First-principles data

DFT-PBE gives TmCr₂Fe₁₀ in Immm, #71 a ΔHf of 0.0 eV/atom. DFT (r2SCAN) gives ZnGe2Sn3O6 in P4mm (remark: doubtful: it includes the strain energy of another functional's geometry) a ΔHf of -1.3 eV/atom. PBE+D3(BJ) predicts that zinc gallium sulfide (ZnGa₂S₄) in P-42m, #111 has a ΔHf of -0.8 eV/atom. PET-OMat-S (machine-learned potential) predicts that MnCdSeTe in P3m1, #156 has a ΔHf of -0.3 eV/atom. PBE+U gives Ti4Cr2Ag3O13 in C2/m a ΔHf of -2.5 eV/atom. PET-OMat-S (machine-learned potential) gives ordered In₀.₅Al₀.₅As₀.₅Sb₀.₅ in P3m1, #156 a ΔHf of -0.2 eV/atom. PET-MAD-S 1.6 (machine-learned potential) predicts that ordered Cd₀.₃₇₅Hg₀.₆₂₅S in P3m1, #156 has a ΔHf of -0.5 eV/atom. As measured, MgS (Fm-3m) has a formation enthalpy of -346 kJ/mol (298.15 K). PBEsol+SOC gives magnesium monosulfide (MgS) in P6₃mc, #186 (remark: doubtful: it includes the strain energy of another functional's geometry) a ΔHf of -1.4 eV/atom. r²SCAN+rVV10 gives HfZrCl6 in P312 (remark: doubtful: it includes the strain energy of another functional's geometry) a ΔHf of -2.0 eV/atom. rVV10 predicts that V₄Ag₅ in I4/mmm, #139 (remark: doubtful: it includes the strain energy of another functional's geometry) has a ΔHf of 0.3 eV/atom. BLYP predicts that TiW2NbSi4 in Pmm2 (remark: doubtful: it relaxed to a cell whose proportions differ from the given one's by over 8%) has a ΔHf of 0.0 eV/atom. PET-OMat-S (machine-learned potential) predicts that V₃NiSi₄ in R3, #146 has a ΔHf of -0.4 eV/atom. SCAN gives yttrium orthoniobate (YNbO₄) in P-4m2, #115 (remark: doubtful: it includes the strain energy of another functional's geometry) a ΔHf of -3.2 eV/atom. PET-OMAD-S (machine-learned potential) gives ordered In₀.₅Ga₀.₅N in P-6m2, #187 a ΔHf of 0.0 eV/atom. PET-OMat-S (machine-learned potential) gives W₄Pt₃ in I4mm, #107 a ΔHf of -0.1 eV/atom. PBE+U predicts that sodium iron trifluoride (NaFeF₃) in Cmcm, #63 has a ΔHf of -2.7 eV/atom. Experimentally, ZrTe2 (P-3m1) has a formation enthalpy of -294.1 kJ/mol (powder, 298.15 K, fluorine combustion calorimetry). PBE+D3(BJ) predicts that zirconium(IV) telluride (ZrTe₂) in Cmce, #64 has a ΔHf of -0.9 eV/atom. DFT-PBE gives Sn₂ScIn in Fm-3m, #225 a ΔHf of -0.1 eV/atom. AM05 gives LiAu₇O₄ in C2/m, #12 (remark: doubtful: it includes the strain energy of another functional's geometry) a ΔHf of -0.1 eV/atom. PET-OMAD-S (machine-learned potential) predicts that TaSn₂S₆ in P-3m1, #164 (remark: doubtful: it includes the strain energy of another functional's geometry) has a ΔHf of -0.6 eV/atom. PET-OMat-S (machine-learned potential) predicts that AlBN2 in P3m1 has a ΔHf of -1.0 eV/atom. DFT-PBEsol predicts that CdZrF6 in R-3m has a ΔHf of -2.7 eV/atom. MACE-MPA-0 (machine-learned potential) predicts that GaAlSb2 in F-43m has a ΔHf of -0.2 eV/atom. DFT (r2SCAN) predicts that OsFe₂Pt in P4/mmm, #123 (remark: doubtful: it includes the strain energy of another functional's geometry) has a ΔHf of 0.0 eV/atom. rSCAN predicts that ScYAl₂O₆ in P-3m1, #164 (remark: doubtful: it includes the strain energy of another functional's geometry) has a ΔHf of -3.6 eV/atom. DFT-PBE predicts that ordered Ga₀.₅Al₁.₅O₃ in R32, #155 (R32 order with 50% unlike pairs) has a ΔHf of -2.7 eV/atom. DFT-PBE predicts that In₆Se₇ in P2₁/m, #11 (remark: doubtful: it includes the strain energy of another functional's geometry) has a ΔHf of -0.5 eV/atom. DFT (LDA) predicts that ordered Sn₀.₅Ge₀.₅Te in Pmn2₁, #31 has a ΔHf of -0.2 eV/atom. DFT (LDA) gives Hf₄SO₇ in P1, #1 a ΔHf of -3.6 eV/atom. PET-OMat-S (machine-learned potential) predicts that NbVC in P3m1, #156 has a ΔHf of -0.4 eV/atom. DFT-PBE predicts that KSn2AsBr2 in P-6m2 has a ΔHf of -0.9 eV/atom. DFT-PBEsol predicts that MgGa₂S₂Se₂ in C2, #5 has a ΔHf of -0.8 eV/atom.